Simulation summary

[PET-MAD-S 1.6 (machine-learned potential)] Zr2TaNbN4 in Pmm2, +2% biaxial strain in the (001) plane: energy relative to the unstrained cell = 15.27 meV/atom, mean in-plane stress, positive in tension = 10.60 GPa
[GFN1-xTB (tight binding)] rock-salt gallium arsenide: volume = 19.7 Å³ per atom; vs measured: GaAs (F-43m): volume 22.59 Å³/atom (diffraction)
[DFT (PBEsol)] trigonal InAlN2 in P3m1, No. 156: volume = 12.9 Å³ per atom
[PBE0@PBE] ZrSn3S8, sheet, +0.75% uniaxial strain in its plane, at right angles to a shortest lattice vector: electron affinity = 5.31 eV
[DFT (PBE)] aluminum antimonide, (111) in-plane biaxial strain of +2%: electron effective mass = 0.16 electron masses; vs measured: unstrained AlSb (F-43m): electron mass 0.3 m_e (optical)
[PBEsol+D3(BJ)] monoclinic InGaAs2 in Cm, No. 8, ordered Cm structure with 39% unlike-atom pairs (remark: doubtful: it includes the strain energy of another functional's geometry): formation energy = -0.18 eV per atom
[r2SCAN meta-GGA] ReMoWSe9 in P3m1: formation energy = 0.19 eV per atom
[DFT (PBE)] orthorhombic PtPdSi2 in Pmc21, No. 26, (001)-plane biaxial strain: +3%, cell clamped out of plane: density of states within about 0.2 eV of the Fermi level = 0.268 states/eV per atom
[B3LYP] monoclinic HfTi3O8 in C2/m, No. 12: calculated band gap = 3.70 eV
[PW91] orthorhombic NaMnCl4 in Cmmm, No. 65: magnetic moment = 0.67 μB per atom
[r2SCAN meta-GGA] cubic rubidium hexaiodopalladate in Fm-3m, No. 225: volume = 40.4 Å³ per atom; vs measured: volume 38.87 Å³/atom (diffraction)
[SCAN] HfV4C3 in P63/mmc: density of states within about 0.4 eV of the Fermi level = 0.675 states/eV per atom
[DFT-LDA] MnCoP in Pnma: density of states within about 0.4 eV of the Fermi level = 0.482 states/eV per atom, spin polarisation near the Fermi level = -24.14 %, largest spin moment on one atom = 2.970 μB
[r2SCAN meta-GGA] magnesium oxide, 3 GPa: melting point = 3442 K; vs measured: MgO (cubic, Fm-3m) at ambient pressure: melting point 2852 °C
[Stillinger-Weber (force field)] trigonal CdHgZn2Te4 in P3m1, No. 156: lowest optical phonon at the zone centre (negative if imaginary) = 32.23 cm⁻¹
[optB88-vdW] MoP in Cmcm: calculated band gap = 0.00 eV; vs measured: MoP (P-6m2): band gap 0 eV (a metal, no gap)
[r2SCAN meta-GGA] cubic Mn3Al in Fm-3m, No. 225 (remark: not the ground state): magnetic moment = 1.48 μB per atom
[HSE06@PBE] Sn6SiO8 in P63mc: calculated band gap = 2.39 eV
[DFT (PBE)] monoclinic HfSi3O8 in C2, No. 5, ε_[001] = -1.6%, uniaxial (remark: doubtful): hole mass (harmonic mean over directions) = 2.362 m_e
[DFT (PBEsol)] orthorhombic CrW3C2N2 in Fmm2, No. 42: volume = 9.7 Å³ per atom
[DFT-LDA] InAlAsP in P3m1 (remark: without LO-TO splitting): highest zone-center phonon = 414 cm⁻¹
[Tersoff (force field)] Ge3Si5 in Pmm2, +2% biaxial strain in the (001) plane: energy relative to the unstrained cell = 7.547 meV/atom, mean in-plane stress, positive in tension = 2.832 GPa
[DFT (PBEsol)] trigonal InBNP in P3m1, No. 156 (remark: without LO-TO splitting): highest zone-center phonon = 927 cm⁻¹
[DFT (PBEsol)] orthorhombic Ag5CuSn2 in Pmm2, No. 25, (100) in-plane biaxial strain of -3%: longest distance from Sn to its first shell of neighbours = 2.956 Å, strain normal to the (100) plane = 3.661 %
[PET-MAD-S 1.6 (machine-learned potential)] KInTe2 in I4/mcm (remark: without LO-TO splitting): highest zone-center phonon = 185 cm⁻¹
[DFT (PBE)] cubic CoAl3 in Pm-3m, No. 221, ε_[111] = -3%, uniaxial: volume = 13.5 Å³ per atom
[RPBE] hexagonal Ba2Ag2CSe in P-6m2, No. 187, 0.5 GPa (remark: doubtful): density of states within about 0.2 eV of the Fermi level = 0.083 states/eV per atom
[DFT-LDA] trigonal Ga2NP in P3m1, No. 156: density of states within about 0.4 eV of the Fermi level = 0.185 states/eV per atom
[r2SCAN meta-GGA] orthorhombic WRe in Cmmm, No. 65, (100) in-plane biaxial strain of +2%: density of states within about 0.2 eV of the Fermi level = 0.787 states/eV per atom, mean Fermi velocity = 7.025 10⁵ m/s, energy relative to the unstrained cell = 17.57 meV/atom, mean in-plane stress, positive in tension = 8.961 GPa
[r2SCAN meta-GGA] orthorhombic lutetium niobate in Cmmm, No. 65: calculated smallest direct gap = 2.823 eV
[HSEsol] InVO4 in Cmmm: calculated smallest direct gap = 1.990 eV
[PET-OMAD-S (machine-learned potential)] In2Al2PAs3 in R3m: volume = 24.8 Å³ per atom